DFT results

| Compound | Symmetry | System | experiment | Method | Remark | Result |
|---|---|---|---|---|---|---|
| pyrochlore AgO₃Sb | - | - | band gap = 2.3 eV (powder, spectroscopic ellipsometry) | BLYP | - | calculated bandgap 0.0 eV |
| 2H-SnS2 | P-3m1 | - | bulk modulus = 27.9 GPa | r2SCAN+rVV10, under hydrostatic pressure | - | bulk elastic modulus 25 GPa |
| perovskite F₃KZn | Pm3̄m, #221 | - | - | rev-vdW-DF2 | - | heat of formation -2.7 eV atom⁻¹ |
| LiO₄PZn | Cc, #9 | - | - | HSE06 | - | high-frequency dielectric constant 2.46 |
| geikielite (MgO₃Ti) | - | r²SCAN-relaxed geometry | band gap = 3.7 eV (geikielite) | mTASK | - | calculated bandgap 4.8 eV |
| cubic Laves phase Cr₂Nb | - | - | shear modulus = 79.6 GPa (experiment quoted from Chu et al. 1995), Young's modulus = 214.8 GPa (experiment quoted from Thoma et al. 1997), Poisson's ratio = 0.34 (experiment quoted from Chu et al. 1995) | PBE | - | shear modulus of a randomly oriented polycrystal 63.5 GPa; effective isotropic Young modulus Y 174 GPa; ν (polycrystalline) 0.373; stiffness matrix element C11 303 GPa; stiffness matrix element C12 191 GPa; stiffness matrix element C13 191 GPa |
| wurtzite ZnO | P63mc | - | shear modulus = 44.2 GPa (zincite, polycrystal, 298 K, 99% dense, ultrasonic interferometry), Young's modulus = 123.5 GPa (ceramic, pore-free), Poisson's ratio = 0.34, C11 = 207 GPa (wurtzite, 298 K), C12 = 117.7 GPa (wurtzite, 298 K), C13 = 105.1 GPa (single crystal, 300 K) | vdW-DF2 | - | shear modulus of a randomly oriented polycrystal 42.9 GPa; effective isotropic Young modulus Y 115 GPa; ν (polycrystalline) 0.335; stiffness matrix element C11 176 GPa; stiffness matrix element C12 92.3 GPa; stiffness matrix element C13 77.7 GPa |
| In₂Na₂S₆Si | Cc, #9 | - | volume = 24.43 Å³/atom (293 K, diffraction) | vdW-DF-cx | - | V/N 25 Å³ per atom |
| Rh₂SnV | I4/mmm, #139 | - | - | r2SCAN+D4 | - | spin magnetic moment of V 1.77 μ_B |
| monoclinic Cu₆Sn₅ | - | - | volume = 17.78 Å³/atom (diffraction) | vdW-DF2 | - | V/N 21 Å³ per atom |
| B2 AlIr | Pm3̄m, #221 | - | formation enthalpy = -185 kJ/mol, or -0.961 eV per atom (give or take 0.018, by direct synthesis calorimetry) | revTPSS | - | heat of formation -0.9 eV atom⁻¹ |
| rhombohedral AgO₃Ta | R3c, #161 | - | - | HSE06 | - | calculated bandgap 3.5 eV |
| Be2C | Fm-3m | - | formation enthalpy = -28 kcal/mol (298 K) | r2SCAN+D4 | - | heat of formation -0.3 eV atom⁻¹ |
| CCsNS | Pnma, #62 | - | Debye temperature = 132 K (from elastic constants, from room-temperature ultrasonic elastic constants) | r2SCAN+rVV10 | - | longitudinal sound speed cl 2.80 km s⁻¹; transverse sound velocity vt 1.39 km s⁻¹; θD 152 K |
| hexagonal GaMnPt | P6₃/mmc, #194 | - | - | revPBE+D3 | - | heat of formation -0.5 eV atom⁻¹ |
| B2 AgSc | Pm3̄m, #221 | - | volume = 19.86 Å³/atom (diffraction) | vdW-DF3-opt2 | - | V/N 20 Å³ per atom |
| Ir3Ge7-type Mo₃Sb₇ | - | - | - | PBE+U | - | spin magnetic moment of Mo 2.68 μ_B |
| CdP₂Si chalcopyrite | - | - | - | PBE | - | maximum Gamma-point phonon wavenumber with the LO-TO correction 482 cm^-1 |
| C₆Cr₂₃ | Fm3̄m, #225 | - | - | OFR2 | - | spin magnetic moment of Cr 0.00 μ_B |
| chalcopyrite P₂SiZn | I4̄2d, #122 | - | - | r2SCAN+D4 | - | shear modulus of a randomly oriented polycrystal 60.5 GPa; effective isotropic Young modulus Y 150 GPa; ν (polycrystalline) 0.240; stiffness matrix element C11 152 GPa; stiffness matrix element C12 64.9 GPa; stiffness matrix element C13 70.4 GPa |
| Ba₂BiFeS₅ | Pnma, #62 | - | - | revPBE | - | longitudinal sound speed cl 3.19 km s⁻¹; transverse sound velocity vt 1.86 km s⁻¹; θD 199 K |
| ZnCr2Se4 | Fd-3m | - | - | HSE06 | - | V/N 21 Å³ per atom |
| BaF₄Zn | Cmc2₁, #36 | - | - | r2SCAN0 | - | bulk elastic modulus 64 GPa |
| pyrite FeS₂ | Pa3̄, #205 | - | electronic permittivity = 19.8 (298 K) | PBEsol | - | high-frequency dielectric constant 20.5 |
| aeschynite-type CaO₆Ta₂ | - | - | - | RPBE | - | heat of formation -2.8 eV atom⁻¹ |
| double perovskite Cl₆Cs₂FeNa | - | - | ordered moment = 3.4 μB (for Fe, 1.5 K, neutron powder diffraction) | PBE0 | - | spin magnetic moment of Fe 4.14 μ_B |
| β-CdP₂ | P4₃2₁2, #96 | - | CdP2 (tetragonal): electronic permittivity = 7.7 (single crystal, along c, 300 K, infrared reflectivity oscillator fit) | PBE | - | high-frequency dielectric constant 9.91 |
| Ba₃O₈V₂ | R3̄m, #166 | - | - | HSE06+D3 | the highest of several in any direction | wavenumber of the LO mode at the zone centre 973 cm^-1 |
| CaO₃Pt | Cmcm, #63 | - | - | r2SCAN+D4 | - | stiffness matrix element C33 341 GPa; stiffness matrix element C44 73.9 GPa; stiffness matrix element C66 96.9 GPa |
| terbium iron garnet (Fe₅O₁₂Tb₃) | - | - | a = 12.436 Å (garnet, 298 K) | PBE+D3 | - | unit-cell edge length a 12.375 angstrom |
| beta-BFe | - | - | a = 5.502, b = 2.948, c = 4.06 Å (300 K, diffraction, on the paper's own axes) | vdW-DF-cx | - | unit-cell edge length a 5.355 angstrom; unit-cell parameter b 2.940 angstrom; c lattice constant 3.968 angstrom |
| beta-HPd | - | - | - | HSE06 | - | shear modulus of a randomly oriented polycrystal 43.7 GPa; effective isotropic Young modulus Y 122 GPa; ν (polycrystalline) 0.392; stiffness matrix element C11 217 GPa; stiffness matrix element C12 174 GPa; stiffness matrix element C13 174 GPa |